DFT results

We ran r2SCAN on NiAs-type MgSe (P63/mmc) (remark: without LO-TO splitting) and found that its highest phonon wavenumber at q = 0 (without LO–TO splitting) is 375 cm⁻¹.
When Cs2Na2HgSb2 (R-3m) is calculated with PBEsol (remark: without LO-TO splitting), the highest phonon wavenumber at q = 0 (without LO–TO splitting) is 195 cm⁻¹.
When Zr2NiSb (Amm2) is calculated with MACE-MPA-0 (machine-learned potential) (remark: without LO-TO splitting), the highest phonon wavenumber at q = 0 (without LO–TO splitting) is 212 cm⁻¹.
We ran PBEsol on SrZnSn (P6_3/mmc) (remark: without LO-TO splitting) and found that its highest phonon wavenumber at q = 0 (without LO–TO splitting) is 192 cm⁻¹.
We ran r2SCAN on La6AsP3Se2 (C2) ((100) biaxial strain, ε∥ = +2.4%, ε⊥ = 0) (remark: without LO-TO splitting) and found that its highest phonon wavenumber at q = 0 (without LO–TO splitting) is 243 cm⁻¹.
When NaAgCdGeO4 (I-4) is calculated with PBEsol (remark: without LO-TO splitting), the highest phonon wavenumber at q = 0 (without LO–TO splitting) is 702 cm⁻¹.
We ran HSE06 on Al2Cu2S2TeSe (Cm) (remark: without LO-TO splitting) and found that its highest phonon wavenumber at q = 0 (without LO–TO splitting) is 394 cm⁻¹.
We ran HSE06 on Ti2PtLiIn2 (P-6m2) (remark: without LO-TO splitting) and found that its highest phonon wavenumber at q = 0 (without LO–TO splitting) is 413 cm⁻¹.
We ran PET-OMat-S (machine-learned potential) on ZnHg2Cu3 (P-3m1) (remark: without LO-TO splitting) and found that its highest phonon wavenumber at q = 0 (without LO–TO splitting) is 162 cm⁻¹.
We ran LDA on InGa2P2Sb (Imm2) (remark: without LO-TO splitting) and found that its highest phonon wavenumber at q = 0 (without LO–TO splitting) is 335 cm⁻¹.
When Co2HfSi2 (I4/mmm) is calculated with PBEsol (remark: without LO-TO splitting), the highest phonon wavenumber at q = 0 (without LO–TO splitting) is 536 cm⁻¹.
We ran r2SCAN on TaVPt6 (Cmmm) ((001) biaxial strain, ε∥ = +2.4%, ε⊥ = 0) (remark: without LO-TO splitting) and found that its highest phonon wavenumber at q = 0 (without LO–TO splitting) is 175 cm⁻¹.
Measurements on CaV2O6 (C2/m) find a highest zone-centre phonon of 958 cm⁻¹ (powder, Raman spectroscopy). We ran r2SCAN on CaV2O6 (C2/m) (remark: without LO-TO splitting) and found that its highest phonon wavenumber at q = 0 (without LO–TO splitting) is 1002 cm⁻¹.
We ran r2SCAN on AlGaP2O8 (C2) (remark: without LO-TO splitting) and found that its highest phonon wavenumber at q = 0 (without LO–TO splitting) is 1208 cm⁻¹.
When stannite-type Ag2ZnSnS4 ((110)-plane biaxial strain: -0.5%) is calculated with HSE06 (remark: without LO-TO splitting), the highest phonon wavenumber at q = 0 (without LO–TO splitting) is 346 cm⁻¹.
We ran HSE12 on K3ScCl6 (R-3) (+2.4% [0001] uniaxial strain) (remark: without LO-TO splitting) and found that its highest phonon wavenumber at q = 0 (without LO–TO splitting) is 284 cm⁻¹.
When AuLi3 (Pm-3m) is calculated with r2SCAN (remark: without LO-TO splitting), the highest phonon wavenumber at q = 0 (without LO–TO splitting) is 418 cm⁻¹.
When Sc4Se3STe2 (C2) (-2% biaxial strain in the (010) plane) is calculated with r2SCAN (remark: without LO-TO splitting), the highest phonon wavenumber at q = 0 (without LO–TO splitting) is 311 cm⁻¹.
We ran optPBE-vdW on B2 CoHf (Pm-3m) (same cell size and shape as CoIn) (remark: without LO-TO splitting) and found that its highest phonon wavenumber at q = 0 (without LO–TO splitting) is 174 cm⁻¹.
When CaHgIn2F10 (P-1) is calculated with SevenNet-0 (machine-learned potential) (remark: without LO-TO splitting), the highest phonon wavenumber at q = 0 (without LO–TO splitting) is 520 cm⁻¹.
When Sn6STe5 (P-3m1) is calculated with LDA (remark: without LO-TO splitting), the highest phonon wavenumber at q = 0 (without LO–TO splitting) is 188 cm⁻¹.
We ran HSE06 on CdAs2 (I4_122) (under uniaxial strain of +1.6% in the [001] direction, other dimensions fixed) (remark: without LO-TO splitting) and found that its highest phonon wavenumber at q = 0 (without LO–TO splitting) is 262 cm⁻¹.
We ran vdW-DF on L12 Pt3In (Pm-3m) (remark: without LO-TO splitting) and found that its highest phonon wavenumber at q = 0 (without LO–TO splitting) is 161 cm⁻¹.
When CaSn2Se3 (Immm) is calculated with PET-OMat-S+D3(BJ) (machine-learned potential) (remark: without LO-TO splitting), the highest phonon wavenumber at q = 0 (without LO–TO splitting) is 192 cm⁻¹.
We ran r2SCAN on CdBePH (P3m1) (remark: without LO-TO splitting) and found that its highest phonon wavenumber at q = 0 (without LO–TO splitting) is 1358 cm⁻¹.
We ran MACE-MPA-0 (machine-learned potential) on LiGeP2 (I-42d) (remark: without LO-TO splitting) and found that its highest phonon wavenumber at q = 0 (without LO–TO splitting) is 359 cm⁻¹.
We ran SOGGA on CaNiC (P4_2/mmc) (remark: without LO-TO splitting) and found that its highest phonon wavenumber at q = 0 (without LO–TO splitting) is 864 cm⁻¹.
We ran HSE06 on InAsO4 (I4_1/amd) (remark: without LO-TO splitting) and found that its highest phonon wavenumber at q = 0 (without LO–TO splitting) is 914 cm⁻¹.
We ran SevenNet-l3i5 (machine-learned potential) on ZrTiZn (P4/mmm) (remark: without LO-TO splitting) and found that its highest phonon wavenumber at q = 0 (without LO–TO splitting) is 214 cm⁻¹.
When CaCo2Ge2 (I4/mmm) is calculated with rev-vdW-DF2 (remark: without LO-TO splitting), the highest phonon wavenumber at q = 0 (without LO–TO splitting) is 301 cm⁻¹.
We ran r2SCAN on CsLaTl2I6 (R3) (remark: without LO-TO splitting) and found that its highest phonon wavenumber at q = 0 (without LO–TO splitting) is 126 cm⁻¹.
When Ga5N3As2 (R3m) is calculated with PBEsol (remark: without LO-TO splitting), the highest phonon wavenumber at q = 0 (without LO–TO splitting) is 628 cm⁻¹.